DFT results

Task: estimate the rigid-ion Morse (force field) result for Mg2SnGeO6 (R3) (+0.5% biaxial strain in the (0001) plane).
Answer: volume 11 Å³ per atom

Task: estimate the AIREBO (force field) result for hexagonal diamond (C) (biaxial ε∥ = -1.5%, (10-10) plane).
Answer: volume 5 Å³ per atom
In experiments on unstrained C (P63/mmc), the volume is 5.56 Å³/atom (diffraction).

Task: estimate the rev-vdW-DF2 result for 2H-Ge (biaxial ε∥ = +3.6%, (0001) plane).
Answer: volume 25 Å³ per atom
As measured, unstrained Ge (Fd-3m) has a volume of 22.64 Å³/atom (298 K, diffraction).

Q: What does PBE+D3(BJ) give for trigonal SnO2 (P-3m1)?
A: The volume is 14 Å³ per atom.
As measured, SnO2 (P42/mnm) has a volume of 11.91 Å³/atom (diffraction).

Task: estimate the CHGNet 0.3.0 (machine-learned potential) result for rutile TiO2 (P4_2/mnm) (+1% [100] uniaxial strain).
Answer: volume 11 Å³ per atom
As measured, unstrained TiO2 (P42/mnm) has a volume of 10.40 Å³/atom (diffraction).

Task: estimate the PBEsol result for Ta2O5 (Cmmm).
Answer: volume 14 Å³ per atom
In experiments on Ta2O5 (Pmmm), the volume is 12.73 Å³/atom (diffraction).

Task: estimate the PBE result for zinc-blende InSb (F-43m).
Answer: volume 37 Å³ per atom
Experimentally, it has a volume of 33.85 Å³/atom (diffraction).

Q: What does MACE-MPA-0 (machine-learned potential) give for Ni3Zn3Pb2 (Pmm2)?
A: The volume is 17 Å³ per atom.

Task: estimate the PBE result for rhombohedral ordered InP0.5Sb0.5 (R3m) (-1.2% [1-100] uniaxial strain).
Answer: volume 31 Å³ per atom

Q: What does PET-MAD-S 1.6 (machine-learned potential) give for La2Ti2O7 (Cmc21) (+1% biaxial strain in the (001) plane)?
A: The volume is 13 Å³ per atom.
Experiment gives unstrained La2Ti2O7 (P21) a volume of 12.65 Å³/atom (diffraction).

Q: What does MACE-MPA-0 (machine-learned potential) give for trigonal Hg2Cd4STe5 (P3m1) (+1% [0001] uniaxial strain)?
A: The volume is 35 Å³ per atom.

Task: estimate the rev-vdW-DF2 result for orthorhombic ordered CuCl0.5I0.5 (Amm2).
Answer: volume 21 Å³ per atom

Q: What does vdW-DF-C09 give for InSe (I4/mcm)?
A: The volume is 27 Å³ per atom.

Q: What does MACE-MPA-0 (machine-learned potential) give for tetragonal SnHfS4 (P-4m2)?
A: The volume is 22 Å³ per atom.

Task: estimate the PBE result for orthorhombic Nb3HfO8 (Immm) (biaxial ε∥ = +1.2%, (010) plane).
Answer: volume 12 Å³ per atom

Task: estimate the PBE result for hexagonal Co3Ti3GeSi2 (P-62m) (+1% [1-100] uniaxial strain).
Answer: volume 13 Å³ per atom

Task: estimate the GFN1-xTB (tight binding) result for Pb2SeTe (P2/m) (P2/m order).
Answer: volume 28 Å³ per atom

Q: What does PBEsol give for tetragonal ordered AlP0.5As0.5 (P-4m2)?
A: The volume is 22 Å³ per atom.

Task: estimate the PBEsol result for orthorhombic BiPO4 (Cmcm).
Answer: volume 13 Å³ per atom
Measurements on BiPO4 (P21/m) find a volume of 13.44 Å³/atom (diffraction).

Q: What does PBE give for cubic NbTl3Se4 (I-43m) (biaxial ε∥ = -1%, (110) plane)?
A: The volume is 32 Å³ per atom.

Task: estimate the PBE result for monoclinic YSc5N6 (C2/m).
Answer: volume 12 Å³ per atom

Q: What does r²SCAN give for cubic CuAl (Pm-3m)?
A: The volume is 13 Å³ per atom.
Measurements on CuAl (C2/m) find a volume of 14.03 Å³/atom (diffraction).

Task: estimate the PBEsol result for orthorhombic Ni3Fe5 (C222) (biaxial ε∥ = +2%, (001) plane).
Answer: volume 11 Å³ per atom

Q: What does PET-OMAD-S (machine-learned potential) give for wurtzite-derived beta-GaCuO2?
A: The volume is 12 Å³ per atom.
Measurements on it find a volume of 11.90 Å³/atom (293 K, diffraction).

Q: What does MACE-MPA-0 (machine-learned potential) give for cubic HgCu3C (Pm-3m) (biaxial ε∥ = +2.4%, (001) plane)?
A: The volume is 13 Å³ per atom.

Q: What does SevenNet-l3i5 (machine-learned potential) give for monoclinic Al4GaInN6 (Cm)?
A: The volume is 12 Å³ per atom.

Task: estimate the GFN1-xTB (tight binding) result for GeSi4C5 (R3m).
Answer: volume 11 Å³ per atom

Q: What does PBEsol give for 3R-InCuO2?
A: The volume is 14 Å³ per atom.
When InCuO2 (R-3m) is measured, the volume is 13.60 Å³/atom (diffraction).

Q: What does PBE give for orthorhombic AlGa3P3Sb (Pmm2)?
A: The volume is 23 Å³ per atom.

Q: What does PET-OMat-S (machine-learned potential) give for rhombohedral NbBGe2 (R3m)?
A: The volume is 16 Å³ per atom.

Q: What does PET-OMat-S (machine-learned potential) give for orthorhombic Sn2AgAu (Pmma)?
A: The volume is 24 Å³ per atom.

Task: estimate the PET-OMat-S (machine-learned potential) result for trigonal MoWCr2N4 (P3m1) (biaxial ε∥ = -3.6%, (0001) plane).
Answer: volume 9 Å³ per atom